Computed values

Ag₂AuCu₅ (space group Cmmm) by r2SCAN => volume 13.7 Å³ per atom
GeSiO4 (space group Cmmm), at 3 GPa by PBEsol => volume 8.6 Å³ per atom
CaCdH₂O₂F₂ (space group Pm) by rMS-RPBEl => volume 12.7 Å³ per atom
Y3PbC (space group Pm-3m) by LDA => volume 22.3 Å³ per atom
Cd3Be2S4Te (space group R3m) by HSE06 => volume 22.5 Å³ per atom
Ta₂Nb₇ (space group C2/m), under biaxial strain of -2% in the (100) plane by HSE12s => volume 17.7 Å³ per atom
Cd₄HgSTe₄ (space group R3m) by PBEsol => volume 32.2 Å³ per atom
La₂NiP₂ (space group I4/mmm), under biaxial strain of -1.5% in the (100) plane by PBEsol => volume 23.2 Å³ per atom
Yb₂O₂Se (space group P3̄m1) by r2SCAN => volume 16.8 Å³ per atom [measured: volume 16.41 Å³/atom (diffraction)]
V2Fe (space group Fmmm) by PET-OMat-S (machine-learned potential) => volume 12.4 Å³ per atom
GaAlO₃ (space group Cm) by SevenNet-0 (machine-learned potential) => volume 13.6 Å³ per atom
LaAu₄ (space group I4/mmm) by HSE12 => volume 21.8 Å³ per atom
Cu3Au-type MnZn₃ by r2SCAN (remark: not the ground state) => volume 13.8 Å³ per atom [measured: volume 14.38 Å³/atom (diffraction)]
MgGa2Se3Te (space group P1), +0.75% uniaxial strain along [010] by vdW-DF2 => volume 30.3 Å³ per atom
TiS2 (space group P21/c) by r2SCANh => volume 17.8 Å³ per atom [measured: TiS2 (C2/m): volume 39.12 Å³/atom (diffraction)]
Cu₂SbPS₈ (space group C2) by LDA => volume 21.5 Å³ per atom
BaSrMg₄As₄ (space group C2/m) by LDA => volume 24.8 Å³ per atom
Hf₃NbNi₂ (space group Fmm2) by r2SCAN+rVV10 => volume 16.9 Å³ per atom
Rb₂SrCd₂S₄ (space group C2/m), under biaxial strain of -1% in the (001) plane by r2SCAN => volume 28.6 Å³ per atom
YTeCl (space group P4/nmm) by vdW-DF2 => volume 27.5 Å³ per atom
TaP (space group I4₁md) by HSE06 => volume 15.6 Å³ per atom
Pb3STe2 (space group C2/m) by PBEsol => volume 30.6 Å³ per atom
Lu₂In₂S (space group R3̄m) by HSE06 => volume 24.8 Å³ per atom
CdZnHg2Se3Te (space group Cm) by HSE06 => volume 29.2 Å³ per atom
Nb₅Pt (space group Cmmm) by WC => volume 17.2 Å³ per atom
MoGeSi (space group C2/m) by PBEsol => volume 14.0 Å³ per atom
MoP (space group Cmcm) by PBEsol => volume 13.7 Å³ per atom [measured: MoP (P-6m2): volume 14.35 Å³/atom (diffraction)]
Sn2ZrSe6 (space group R-3), -1.2% biaxial strain in the (0001) plane by r2SCAN+D3(BJ) => volume 26.1 Å³ per atom
Sr₂ThLi₂S₅ (space group C2/m) by HISS+SOC => volume 23.1 Å³ per atom
Cd₃MgS₂Te₂ (space group P3m1), P = 6 GPa by PET-MAD-S 1.6 (machine-learned potential) => volume 26.6 Å³ per atom
ZrGeO₄ (space group Cmmm), under biaxial strain of +0.75% in the (001) plane by MACE-MPA-0 (machine-learned potential) => volume 11.6 Å³ per atom [measured: unstrained ZrGeO4 (I41/a): volume 10.41 Å³/atom (diffraction)]
SiPtO₄ (space group I4₁md) by r2SCAN-L => volume 9.5 Å³ per atom